DFT results

Formula; Symmetry; System; Functional; Remark; Result; expt.
Pt4Cu3; I4/mmm; -; PET-MAD-S 1.6 (machine-learned potential); -; K0 199 GPa; -
Cs2TeCl4Br2; I4/mmm; -; optB88-vdW; -; E_f -1.52 eV/atom; -
V-Cr-Fe compound V8CrFe3; C2/m; -; MACE-MPA-0 (machine-learned potential); without LO-TO splitting; highest phonon wavenumber at q = 0 (without LO–TO splitting) 247 cm-1; -
C26H12S8; P-1; -; rVV10; -; "lattice constant a 5.999 Å; lattice parameter b 13.44 Å; c 15.22 Å; crystallographic density Dx 1.669 g/cm³; average nearest-neighbour interatomic distance 1.294 Å; minimum first-shell coordination distance d_min of S 1.721 Å"; a = 6.033, b = 13.627, c = 15.26 Å (single crystal, 113 K, single-crystal X-ray diffraction, on the paper's own axes)
rubidium indium hydride (Rb2InH5); P4/mmm; -; HSE06; -; E_f -0.07 eV/atom; -
HfV2C2; Imm2; -; r²SCAN; -; V/N 11.8 Å³ per atom; -
TaF3Br; C2/m; -; r2SCAN+D3(BJ); -; "isotropic shear modulus μ (Hill approximation) 8.85 GPa; Young's modulus E in the Hill approximation 22.60 GPa; polycrystalline Poisson's ratio ν (Hill average) 0.278"; -
In3B2As5; Imm2; -; rSCAN; doubtful: it includes the strain energy of another functional's geometry; E_f -0.05 eV/atom; -
barium aluminum oxide (Ba2Al2O5); P4/mmm; -; PBEsol; doubtful; "direction-averaged optical dielectric constant 4.143; polarization-averaged long-wavelength refractive index 2.035"; -
LaMn7O12; Im-3; at 4 GPa; PBEsol; -; V/N 9.9 Å³ per atom; -
Hf-Mn-Pd compound Hf3Mn2Pd; P4/mmm; (110) biaxial strain, ε∥ = +2%, ε⊥ = 0; r²SCAN; doubtful; energy difference ΔE with respect to the unstrained lattice 15.08 meV atom⁻¹; -
cobalt nickel silicide (CoNi2Si4); R-3m; -; SCAN+rVV10; -; V/N 12.5 Å³ per atom; -
TeAsBr; C2/m; -; LDA; doubtful; harmonic mean of the directional hole effective masses 0.786 m_0; -
C7H8Te; P21; -; rVV10; -; V/N 11.2 Å³ per atom; -
C6H7FO3; P1; 1 GPa; HSE06+D3; -; "lattice constant a 5.049 Å; lattice parameter b 5.137 Å; c 5.954 Å; crystallographic density Dx 1.823 g/cm³; average nearest-neighbour interatomic distance 1.163 Å; minimum first-shell coordination distance d_min of C 1.084 Å"; C6H7FO3 (P1): a = 5.172, b = 5.281, c = 6.082 Å (150 K, X-ray diffraction, on the paper's own axes)
Pt-Ni-Cu-Al compound PtNiCu2Al6; P3m1; -; AM05; -; calculated energy gap 0.00 eV; -
GaBNAs; Pmm2; -; HSE06; doubtful: it includes the strain energy of another functional's geometry; E_f -0.04 eV/atom; -
iron gallium nitride (Fe6Ga2N); Fm-3m; -; r2SCAN+SOC; -; "density of states within about 0.2 eV of the Fermi energy 0.807 states/eV per atom; largest atomic spin magnetic moment 2.588 μB; max. abs. orbital moment on a single atom 0.067 μB"; -
Ag-Zn compound Ag7Zn3; C2/m; (001) biaxial strain, ε = -1%; r²SCAN; -; calculated energy gap 0.00 eV; -
CsLiGeF6; P312; -; PBEsol; -; E_f -2.78 eV/atom; -
15R-ZnS; R3m; -1.5% uniaxial strain along [0001]; PET-OMat-S (machine-learned potential); -; V/N 20.1 Å³ per atom; unstrained ZnS (15-layer polytype, R3m): volume = 19.85 Å³/atom (diffraction)
titanium niobium selenide (Ti3NbSe8); P-6m2; -; MS-PBEl; doubtful: it includes the strain energy of another functional's geometry; E_f -0.95 eV/atom; -
Cu2ZnTiS2Se2; Aem2; -; r²SCAN; -; E_f -0.75 eV/atom; -
tantalum tungsten vanadium carbide (TaWV2C4); C2/m; -; HSE06; -; density of states within about 0.2 eV of the Fermi energy 0.297 states/eV per atom; -
hexagonal niobium diboride; -; (10-10) biaxial strain, ε = +1.2%; rSCAN; -; "density of states within about 0.2 eV of the Fermi energy 0.353 states/eV per atom; ⟨vF⟩ 8.173 10⁵ m/s"; -
calcium cobalt silicide (CaCo2Si2); I4/mmm; -; HISS+SOC; -; calculated energy gap 0.00 eV; -
Nb-Ir-Cu compound NbIrCu4; F-43m; -; BLYP; -; calculated energy gap 0.00 eV; -
mercury telluride; P63/mmc; -; SevenNet-0 (machine-learned potential); -; E_f -0.12 eV/atom; HgTe (F-43m): formation enthalpy = -33.89 kJ/mol
Rb2NbCl6; Fm-3m; on the lattice of Rb2NbBr6; AM05; -; K0 4 GPa; -
ZnMnSi; P4/nmm; -; r²SCAN; not the ground state; K0 118 GPa; -
Pb2KCuS2F2; P-4m2; -; r²SCAN; -; calculated energy gap 1.65 eV; -
beryllium copper lead selenide (BeCu2PbSe4); Ama2; -; PBEsol; -; E_f -0.30 eV/atom; -